rhombohedral ordered Si₀.₅Ge₀.₁₂₅Sn₀.₃₇₅ [R3] by MACE-MPA-0 (machine-learned potential) → volume 23.7 Å³ per atom
cubic IrSn₂ [Fm-3m] by MS0 → volume 21.1 Å³ per atom; vs observed: volume = 21.22 Å³/atom (diffraction)